Calculations on SnGeSiS6 [Cc] with LAK (remark: doubtful) yield a hole mass (harmonic mean over directions) of 1.325 m_e.

Calculations on layered Li2MnO3 [C2/m] with PBE+U yield a largest spin moment on one atom of 3.090 μB. When it is measured, the ordered moment is 2.296 μB (single crystal, for Mn, 10 K, single-crystal neutron diffraction).